First-principles data

At the HSE06 level, monoclinic Cu2In2Te3S in C2 shows a calculated smallest direct gap of 1.017 eV and a hole mass (harmonic mean over directions) of 0.247 m_e.
At the HSE06 level, Sn6Si5Ge in Cm shows a volume of 27.2 Å³/atom.
According to PET-MAD-S 1.6 (machine-learned potential), rhombohedral ScCuSe2 in R-3m has an energy of formation of -1.16 eV/atom.
At the DD-RSH-CAM level, CuAlBr4 in I-4 shows a calculated band gap of 6.21 eV. In experiments on CuAlBr4 (P-42c), the optical gap is 4.39 eV (powder, diffuse reflectance onset).
According to LDA, rhombohedral HgZnSTe in R3m has an energy of formation of -0.36 eV/atom.
At the r²SCAN+SOC level, tetragonal Y2GaSi2 in P4/mbm shows an energy of formation of -0.75 eV/atom.
According to r2SCAN, orthorhombic CdMg3SeTe3 in Amm2 has a mean electron mass of 0.18 m_e.
At the r²SCAN+D3(BJ)-ATM level, rhombohedral MgHg3SeTe3 in R3m (-0.8% equibiaxial strain in (0001)) shows an energy relative to the unstrained cell of 0.989 meV/atom and a mean in-plane stress, positive in tension of -0.602 GPa.
At the r²SCAN+rVV10 level, hexagonal VHfS4 in P-6m2 (lattice parameters set to WHfS4 values) shows a density of states within about 0.2 eV of the Fermi level of 0.088 states/eV per atom, a spin polarisation near the Fermi level of 59.05 % and a largest spin moment on one atom of 1.122 μB.
According to HSE06, tetragonal NaIn3P2Te2 in P-4m2 (-3% biaxial strain in (001), no Poisson relaxation) has a mean distance to the nearest neighbour of 2.642 Å, a shortest distance from Te to its first shell of neighbours of 2.737 Å and a longest distance from Te to its first shell of neighbours of 2.963 Å.
According to PBEsol, orthorhombic CsLi2Sb in Pmmn (remark: without LO-TO splitting) has a top optical phonon of 397 cm-1.
At the PBEsol level, rhombohedral YZnPO in R-3m ([1-100], [11-20] shear strain component = +4.5%) shows a lowest optical phonon at the zone centre (negative if imaginary) of 83.79 cm⁻¹.